1. In3AlP4 (space group I-42m), neutral Al vacancy, 32-atom cell: HSE06 (remark: doubtful: the moment doesn't fit the electron count, so bands are partly filled on this k-mesh) computed widest gap near the Fermi level 1.450 eV, computed gap between filled and empty levels 0.000 eV, net spin moment of the cell 0.750 μB, largest spin moment on one atom 0.083 μB [observed: In3AlP4 (alloy, P63mc): band gap 2.05 eV (nanostructure, 300 K, cathodoluminescence)]